Simulation summary

Experimentally, SnSe2 (P-3m1) has a volume of 25.64 Å³/atom (diffraction).
Q: What does MACE-MPA-0+D3(BJ) (machine-learned potential) give for 1T-SnSe2?
A: The volume is 25.8 Å³ per atom.

Task: estimate the DFT (PBE) result for Al2GaSc2N5 (C2/m, #12).
Answer: density 4.720 g/cm³, mean distance to the nearest neighbour 2.077 Å, lattice constant a 10.15 Å, lattice constant b 3.059 Å, lattice constant c 7.429 Å and β of the conventional cell 120.0 °

Q: What does GFN1-xTB (tight binding) give for Al4PAs3 (Pmm2, #25) (in the unit cell of Ga4PAs3)?
A: The bulk modulus is 38 GPa.

Measurements on NiTiGe (NiTiSi type, Pnma) at ambient pressure find a density of 7.11 g/cm³ (293 K, X-ray density, X-ray diffraction). Measurements on NiTiGe (Pnma) find a = 6.244, b = 3.747, c = 7.147 Å (powder, experimental cell quoted from ICSD 53862, on the paper's own axes).
Q: What does DFT (PBEsol) give for NiTiGe (Pnma, #62) (at p = 9 GPa)?
A: The lattice constant a is 6.063 Å, the lattice constant b is 3.650 Å, the lattice constant c is 6.979 Å, the density is 7.707 g/cm³, the mean distance to the nearest neighbour is 2.387 Å and the shortest distance from Ni to its first shell of neighbours is 2.308 Å.

Task: estimate the WC result for Al4CuAg (P4/mmm, #123).
Answer: density of states within about 0.2 eV of the Fermi level 0.307 states/eV per atom

Q: What does DFT (PBEsol) give for La5ScO9 (R3)?
A: The formation energy is -3.50 eV per atom.

Task: estimate the DFT (PBE) result for GaCo3Zr2 (P63/mmc, #194).
Answer: lattice constant a 5.075 Å and lattice constant c 7.748 Å

Q: What does r2SCAN meta-GGA give for AgAu3 (Pmmn, #59)?
A: The density is 16.53 g/cm³, the mean distance to the nearest neighbour is 2.891 Å, the lattice constant a is 4.801 Å, the lattice constant b is 5.838 Å, the lattice constant c is 5.008 Å and the mean distance from the Ag site to its 12 nearest neighbours is 2.917 Å.